How well do first-principles methods describe low-temperature argyrodite Cu8GeS6?

Formation energy: lab: -425.9 kJ/mol, or -0.2943 eV/atom (formation enthalpy, α, 298 K, EMF); -429 kJ/mol, or -0.296 eV/atom (formation enthalpy, 298 K, EMF); -433.2 kJ/mol, or -0.2993 eV/atom (formation enthalpy, EMF with Cu4RbCl3I2 solid electrolyte) | calculated: r2SCAN meta-GGA -0.247 eV/atom; HSE06 hybrid DFT -0.33 eV/atom; HSEsol -0.343 eV/atom; r²SCAN+rVV10 -0.249 eV/atom
Volume: lab: 16.14 Å³/atom (diffraction) | calculated: r2SCAN meta-GGA 15.84 Å³/atom; r²SCAN+rVV10 15.52 Å³/atom; HSE06 hybrid DFT 16.22 Å³/atom; HSEsol 15.52 Å³/atom
Density: lab: 5.358 g/cm³ (α, orthorhombic, from X-ray cell); 5.24 g/cm³ (α, experimental density); 5.28 g/cm³ (theoretical density from X-ray cell) | calculated: r²SCAN+rVV10 5.52 g/cm³; r2SCAN meta-GGA 5.4 g/cm³; HSEsol 5.37 g/cm³; HSE06 hybrid DFT 5.28 g/cm³